Computed values

With hybrid DFT (HSE06), we obtain for monoclinic LaTl2P2S7 in C2/m, no. 12 a calculated largest eigenvalue gap in the neighborhood of the Fermi level of 3.234 eV and a calculated ε(lowest unoccupied) − ε(highest occupied) of 3.234 eV. With RS-DDH, we obtain for CaF2 in Pnma a calculated largest eigenvalue gap in the neighborhood of the Fermi level of 12.63 eV and a calculated ε(lowest unoccupied) − ε(highest occupied) of 12.63 eV. In the lab, CaF2 (Fm-3m) shows a band gap of 12.5 eV. With BLYP+U, we obtain for a Te(Al) center in cubic AlN (aluminum nitride) in F-43m, no. 216 (1 out of 27) a calculated largest eigenvalue gap in the neighborhood of the Fermi level of 1.596 eV and a calculated ε(lowest unoccupied) − ε(highest occupied) of 0.000 eV. When undoped AlN (zincblende, F-43m) is measured, the band gap is 5.4 eV (298 K). With PBE0, we obtain for monoclinic In5Al2As6Sb in Cm, no. 8 a calculated largest eigenvalue gap in the neighborhood of the Fermi level of 1.166 eV and a calculated ε(lowest unoccupied) − ε(highest occupied) of 1.166 eV. With DFT (r2SCAN), we obtain for a Se(C) center (site 2 of 2) in orthorhombic AgC2N3 (silver dicyanamide) in Pnma, no. 62 (1 out of 16) a calculated largest eigenvalue gap in the neighborhood of the Fermi level of 1.766 eV and a calculated ε(lowest unoccupied) − ε(highest occupied) of 1.239 eV. Calculations on a N(O) center (site 1 of 2) in rhombohedral LiGaMn2O6 in R3, no. 146 (8.33% N doping) with hybrid DFT (HSE06) (remark: doubtful) yield a calculated largest eigenvalue gap in the neighborhood of the Fermi level of 2.020 eV, a calculated ε(lowest unoccupied) − ε(highest occupied) of 2.020 eV, a total magnetic moment per cell of 11 μ_B and a largest single-site spin moment (m_max) of 3.020 μ_B. Calculations on a H(i)^0 center in monoclinic K2ThSnSe4 in P2/m, no. 10 (32-atom host supercell) with DFT (r2SCAN) yield a calculated largest eigenvalue gap in the neighborhood of the Fermi level of 1.621 eV and a calculated ε(lowest unoccupied) − ε(highest occupied) of 0.000 eV. With MS0, we obtain for an Au(Se) center (site 2 of 2) in 3R-gallium selenide (1 out of 14) a calculated largest eigenvalue gap in the neighborhood of the Fermi level of 0.734 eV and a calculated ε(lowest unoccupied) − ε(highest occupied) of 0.000 eV. Experimentally, undoped GaSe (R3m) has a band gap of 2.1 eV (Photoluminescence). With DFT (r2SCAN), we obtain for triclinic K2PbSSe in P-1, no. 2 a calculated largest eigenvalue gap in the neighborhood of the Fermi level of 1.477 eV and a calculated ε(lowest unoccupied) − ε(highest occupied) of 1.477 eV. With M06-SX, we obtain for monoclinic Cs2CaCd2O4 in C2/m, no. 12 a calculated largest eigenvalue gap in the neighborhood of the Fermi level of 2.896 eV and a calculated ε(lowest unoccupied) − ε(highest occupied) of 2.896 eV. With mBEEF, we obtain for a Ti(Cr) center in a sheet of CrI3 (chromium triiodide) (1 out of 8) a calculated largest eigenvalue gap in the neighborhood of the Fermi level of 0.747 eV and a calculated ε(lowest unoccupied) − ε(highest occupied) of 0.725 eV. Calculations on Cl substituting for S in a sheet of ZrS2 (1 in 24) with DFT (r2SCAN) yield a calculated largest eigenvalue gap in the neighborhood of the Fermi level of 1.619 eV and a calculated ε(lowest unoccupied) − ε(highest occupied) of 0.000 eV.